Computed values

DFT-PBE predicts that NbMoCr2Al2C2 in P3m1, #156 (2 + 2 superlattice) (remark: doubtful: differences from other cells or methods may come from unequal k-meshes, smearings or other settings) has an electronic density of states near the Fermi level (within about 0.4 eV) of 0.668 states/eV per atom. DFT-PBE predicts that Ag2Li4BiSb in P4/nmm (2 + 2 superlattice) (remark: doubtful: the cells may differ in a second way, such as a distortion that only some of them made, so their differences needn't come from the stated change) has an electronic density of states near the Fermi level (within about 0.4 eV) of 0.193 states/eV per atom. DFT-PBE predicts that MoNi3 in Pmmn has an electronic density of states near the Fermi level (within about 0.4 eV) of 0.839 states/eV per atom. DFT-PBEsol gives the manganese aluminum silicide MnAlSi in P4/nmm, #129 an electronic density of states near the Fermi level (within about 0.4 eV) of 0.541 states/eV per atom, a near-EF spin polarization of -43.67 % and a largest atomic spin magnetic moment of 1.594 μ_B. DFT-r2SCAN gives intermetallic WMoCo3Ni3 in P-6m2, #187 (1 + 1 superlattice) an electronic density of states near the Fermi level (within about 0.4 eV) of 0.896 states/eV per atom. DFT-PBE predicts that zirconium nitride (ZrN) in P63/mmc, #194 has an electronic density of states near the Fermi level (within about 0.4 eV) of 0.273 states/eV per atom. DFT-PBEsol predicts that TaNbW2Ge2Si6 in Pm, #6 (1 + 1 superlattice) has an electronic density of states near the Fermi level (within about 0.4 eV) of 0.253 states/eV per atom. SCAN predicts that intermetallic RuRhCoNi in Pm, #6 (1 + 1 superlattice) has an electronic density of states near the Fermi level (within about 0.4 eV) of 1.024 states/eV per atom, a near-EF spin polarization of -17.36 % and a largest atomic spin magnetic moment of 2.087 μ_B. DFT-PBEsol gives rock-salt hafnium nitride an electronic density of states near the Fermi level (within about 0.4 eV) of 0.294 states/eV per atom. vdW-DF2 predicts that the lanthanum rhodium arsenide LaRhAs in I41md, #109 has an electronic density of states near the Fermi level (within about 0.4 eV) of 0.637 states/eV per atom. DFT-PBE predicts that PdNiGeSi in Pm, #6 has an electronic density of states near the Fermi level (within about 0.4 eV) of 0.282 states/eV per atom. DFT-PBE gives MAX-phase niobium gallium carbide an electronic density of states near the Fermi level (within about 0.4 eV) of 0.419 states/eV per atom. rSCAN predicts that intermetallic Al6SnAu in P4/mmm, #123 (1 + 1 superlattice) (remark: doubtful: the k-mesh, or the interpolation on it, may be too coarse) has an electronic density of states near the Fermi level (within about 0.4 eV) of 0.408 states/eV per atom. WC predicts that the tantalum tin lead sulfide Ta2SnPbS4 in P-3m1, #164 (1 + 1 superlattice) has an electronic density of states near the Fermi level (within about 0.4 eV) of 0.302 states/eV per atom. DFT-PBE predicts that ZrNbCN in R3m, #160 has an electronic density of states near the Fermi level (within about 0.4 eV) of 0.326 states/eV per atom. DFT-PBE gives intermetallic AgCuNiSn in Pm, #6 (4 + 4 superlattice) an electronic density of states near the Fermi level (within about 0.4 eV) of 0.520 states/eV per atom. DFT-PBEsol predicts that tin antimonide (SnSb) in P6/mmm, #191 (3 + 3 superlattice) has an electronic density of states near the Fermi level (within about 0.4 eV) of 0.534 states/eV per atom. DFT (LDA) gives Ti2Cr2CN3 in Cmm2, #35 (2 + 2 superlattice) an electronic density of states near the Fermi level (within about 0.4 eV) of 0.506 states/eV per atom, a near-EF spin polarization of 24.53 % and a largest atomic spin magnetic moment of 2.192 μ_B. DFT (LDA) gives Li4GaBSb2 in R-3m (2 + 2 superlattice) an electronic density of states near the Fermi level (within about 0.4 eV) of 0.221 states/eV per atom. AM05 gives Hf2Ti2CN in P2, #3 (2 + 2 superlattice) an electronic density of states near the Fermi level (within about 0.4 eV) of 0.535 states/eV per atom. DFT-PBE gives intermetallic Ta3Ti in Cmmm, #65 an electronic density of states near the Fermi level (within about 0.4 eV) of 1.549 states/eV per atom. DFT-PBE gives the strontium hafnium tantalum oxide Sr2HfTaO6 in P4/mmm, #123 (1 + 1 superlattice) an electronic density of states near the Fermi level (within about 0.4 eV) of 0.181 states/eV per atom. DFT-r2SCAN predicts that intermetallic Sc2Nb2AuAg in Cm, #8 has an electronic density of states near the Fermi level (within about 0.4 eV) of 0.720 states/eV per atom. DFT (LDA) gives WAs in P63mc an electronic density of states near the Fermi level (within about 0.4 eV) of 0.951 states/eV per atom. WC gives Au in Fm-3m an electronic density of states near the Fermi level (within about 0.4 eV) of 0.286 states/eV per atom. DFT-PBEsol gives indium (In) in P63/mmc, #194 an electronic density of states near the Fermi level (within about 0.4 eV) of 0.455 states/eV per atom. Measurements on Co (cubic close-packed (fcc), nanocrystalline, Fm-3m) find an ordered moment of 1.8 μB (film, 21.6 nm, for Co, 300 K, SQUID magnetometry). DFT-PBE predicts that cobalt (Co) in Fm-3m, #225 has an electronic density of states near the Fermi level (within about 0.4 eV) of 1.127 states/eV per atom, a near-EF spin polarization of -68.82 % and a largest atomic spin magnetic moment of 1.744 μ_B. revTPSS gives Ti4P2IBr in P-6m2, #187 (2 + 2 superlattice) an electronic density of states near the Fermi level (within about 0.4 eV) of 0.492 states/eV per atom. DFT-r2SCAN predicts that MnPtTeSe in Pmma (1 + 1 superlattice) (remark: not the ground state) has an electronic density of states near the Fermi level (within about 0.4 eV) of 0.498 states/eV per atom, a near-EF spin polarization of 1.80 % and a largest atomic spin magnetic moment of 3.724 μ_B. DFT-PBEsol predicts that the strontium europium silicide SrEuSi4 in I-4m2, #119 has an electronic density of states near the Fermi level (within about 0.4 eV) of 1.003 states/eV per atom, a near-EF spin polarization of 72.29 % and a largest atomic spin magnetic moment of 6.471 μ_B. LAK predicts that VNbCN in Pm, #6 has an electronic density of states near the Fermi level (within about 0.4 eV) of 0.600 states/eV per atom. DFT (LDA) predicts that Ag4CoCuSn2 in Pm (1 + 1 superlattice) has an electronic density of states near the Fermi level (within about 0.4 eV) of 0.525 states/eV per atom and a largest atomic spin magnetic moment of 0.001 μ_B.